With DFT-PBEsol, we obtain for CaCu₂SiTe₄ (space group No. 121) an atomic volume of 28.8 Å3/atom.
With SCAN+rVV10, we obtain for AgGaGeSe4 (space group I-4) an atomic volume of 24.8 Å3/atom.
Calculations on Pb₅SnTe₆ (space group No. 12) (+1.5% isotropic strain within the (100) plane) with HISS yield an atomic volume of 34.5 Å3/atom.
Calculations on Rb₂TlI₃ (space group No. 71) (-0.75% isotropic strain within the (001) plane) with hybrid DFT (HSE06) yield an atomic volume of 48.9 Å3/atom.
Calculations on beta-Ti₃Au with OFR2 yield an atomic volume of 16.2 Å3/atom. Measurements on Ti3Au (Pm-3n) find a volume of 16.54 Å³/atom (diffraction).
With SevenNet-0 (machine-learned potential), we obtain for Sr₄ZrPb₃O₁₂ (space group No. 2) an atomic volume of 15.1 Å3/atom.
With DFT (r2SCAN), we obtain for Mg₄ZnS₂Te₃ (space group No. 160) an atomic volume of 28.0 Å3/atom.
Calculations on NbV2Al (space group I4/mmm) with PET-OMat-S (machine-learned potential) yield an atomic volume of 15.3 Å3/atom.
Calculations on cubic SrFeO₃ with PET-OMat-S (machine-learned potential) yield an atomic volume of 11.9 Å3/atom.
Calculations on SeOF₂ (space group No. 29) with HSE06+D3(BJ) yield an atomic volume of 16.1 Å3/atom. Experimentally, SeOF2 (Pca21) has a volume of 16.44 Å³/atom (diffraction).
Calculations on Ta₃Ru (space group No. 123) with PET-OMat-S (machine-learned potential) yield an atomic volume of 17.1 Å3/atom.
Calculations on NiIr2 (space group P-3m1) with DFT (r2SCAN) yield an atomic volume of 13.2 Å3/atom.